DFT results

Crystal  Symmetry  Case  Functional  Remark  Result  lab value
W2SSe3  C2/m  +1.5% shear strain between [010] and [100]  HSE06@PBE  -  theoretical lowest direct band-gap energy E$_{dir}$ 1.792 eV  -
AgPS$_{2}$  R$\bar{3}$  -  DFT-PBE  -  theoretical electronic band gap 1.49 eV  -
omega-phase titanium  -  -  DFT (LDA)  -  density 5.032 g/cc; mean nearest-neighbour distance 2.634 angstrom; a 4.445 angstrom; c 2.769 angstrom; avg. 1NN shell distance (Ti site) 2.833 angstrom  a = 4.63, c = 2.81 Å (ω); Ti (P63/mmc): density = 4.5 g/cm³ (298 K)
I-gold monobromide  I4$_{1}$/amd  sheared by +2.4% between the [001] and [100] axes  PBE+D3(BJ)  -  direction-averaged hole mass m$_{h}$ (harmonic mean) 0.416 m_e; strain energy 0.019 meV/atom; tangential stress 0.010 GPa  -
Ge$_{3}$Si$_{3}$N$_{8}$  R3  -  PET-OMAD-S (machine-learned potential)  -  Voigt–Reuss–Hill shear modulus 115.8 GPa; Hill-averaged Young's modulus 296.1 GPa; elastic constant C$_{11}$ 410.7 GPa; elastic constant C$_{12}$ 142.6 GPa; elastic constant C$_{13}$ 114.0 GPa; elastic constant C$_{33}$ 444.1 GPa  -
ZrGa2-type TiAl$_{2}$  -  uniaxially strained by +1% along [010]  DFT-r2SCAN  -  average volume per atom 15.8 Å³/atom  unstrained TiAl2 (Cmmm): volume = 16.09 Å³/atom (diffraction)
W$_{2}$MoReS$_{8}$  P$\bar{6}$m2  -  rev-vdW-DF2  -  electronic DOS in a window of about ±0.4 eV centered on the Fermi energy 0.302 states/eV per atom  -
Ga2AlSb3  C2/m  +1% biaxial strain in the (001) plane  DFT-r2SCAN  -  first-shell Sb bond distance (max.) 3.201 angstrom; lattice strain Δd/d$_{0}$ of the (001) planes -0.673 %  -
CaPd$_{5}$  P6/mmm  lattice parameters set to SrPd$_{5}$ values  DFT (LDA)  -  theoretical electronic band gap 0.00 eV  -
Ge$_{2}$STe  Cm  -4.5% strain along [010], no Poisson relaxation  DFT-PBEsol  -  strain energy 18.39 meV/atom; stress along the uniaxial loading direction (positive for tension) -5.781 GPa  -
CuSb$_{4}$  Ccce  -  DFT-PBE  doubtful: it includes the strain energy of another functional's geometry  ΔH$_{f}$ 0.16 eV/atom  -
Pb$_{2}$SSe  C2/m  +2% biaxial strain parallel to (001)  DFT-r2SCAN  -  average volume per atom 28.8 Å³/atom  -